Calculations on LaSb2 (Cmcm) (-0.5% biaxial strain in the (001) plane) with PBEsol yield a cell length a of 4.449 Å, a unit cell dimension b of 17.13 Å, a unit-cell parameter c of 4.445 Å, a crystal density of 7.500 g cm⁻³, a mean distance to the closest neighbouring atom of 3.158 Å and a minimum distance from La to its nearest neighbors of 3.221 Å.
Calculations on Bi3 Se4 (R-3m, rhombohedral) (+0.8% uniaxial strain along [1-100]) with r2SCAN+rVV10 yield a density of states within about 0.2 eV of the Fermi energy of 0.367 states/eV per atom and a uniaxial stress σ (positive in tension) of -0.059 GPa.
Calculations on WB2 (tungsten diboride) (R-3m, rhombohedral) with LDA yield a calculated Eg of 0.00 eV. In the lab, WB2 (P63/mmc) shows a band gap of 0 eV (metallic, no gap).
Calculations on Hf1 O9 Pb3 Sn2 (P4/mmm, tetragonal) (at 2.5 GPa) with PBE yield a V/N of 13.9 Å^3/atom.
Calculations on O6 Sn1 Sr2 Zr1 (I4/m, tetragonal) with optB88-vdW yield an E_f of -3.13 eV per atom.
With PBE+U, we obtain for Ca1 Li2 O7 V2 (Cmcm, orthorhombic) a largest atomic spin magnetic moment of 0.000 Bohr magnetons.
With PBE, we obtain for Bi1 Li1 Te2 (R3m, rhombohedral) (remark: doubtful: it includes the strain energy of another functional's geometry) an E_f of -0.38 eV per atom.
Calculations on Co3 Ge1 S2 Sn1 (R-3m, rhombohedral) (-0.5% biaxial strain in the (0001) plane) with PBEsol yield a cell length a of 5.089 Å, a unit-cell parameter c of 13.02 Å, a crystal density of 7.372 g cm⁻³, a mean distance to the closest neighbouring atom of 2.269 Å, a minimum distance from Co to its nearest neighbors of 2.143 Å and a longest Co–X distance (X = first-shell neighbor) of 2.143 Å.
Calculations on α-titanium(II) oxide with PBEsol yield a minimum nearest-neighbour distance for Ti of 1.973 Å.
Calculations on an isolated sheet of Ga4 S1 Se1 Te2 with HSE06@PBE yield a calculated lowest direct bandgap of 2.242 eV.
With PBE, we obtain for Ti2AlC MAX phase (P6_3/mmc, hexagonal) (at 12 GPa) a cell length a of 2.994 Å, a unit-cell parameter c of 13.38 Å, a crystal density of 4.309 g cm⁻³, a mean distance to the closest neighbouring atom of 2.254 Å, a minimum distance from Al to its nearest neighbors of 2.797 Å and a longest Al–X distance (X = first-shell neighbor) of 2.994 Å. As measured, Ti2AlC (P63/mmc) at ambient pressure has a = 3.062, c = 13.668 Å (X-ray diffraction refinement) and a density of 4.11 g/cm³ (theoretical density from lattice parameters).
With LDA, we obtain for C5 Si3 Ti2 (R3m, rhombohedral) (+3% biaxial strain in the (0001) plane) (remark: doubtful) a conduction-band effective mass of 0.92 m0.
With PBEsol, we obtain for As1 Br1 Ni2 (P-6m2, hexagonal) a cell length a of 3.546 Å, a unit-cell parameter c of 5.780 Å, a crystal density of 7.181 g cm⁻³, a mean distance to the closest neighbouring atom of 2.446 Å, a minimum distance from Ni to its nearest neighbors of 2.378 Å and a longest Ni–X distance (X = first-shell neighbor) of 2.648 Å.
With PBE, we obtain for Mg3CdZn2Se6 (P3m1) (remark: without LO-TO splitting) a top zone-centre optical mode of 314 cm^-1.
Calculations on a sheet of AuCl (-1% biaxial strain in its plane) with SCAN yield an ionization potential of 5.67 eV.
With LDA, we obtain for δ-hafnium(III) nitride a K0 of 310 GPa. Measurements on it find a bulk modulus of 260 GPa.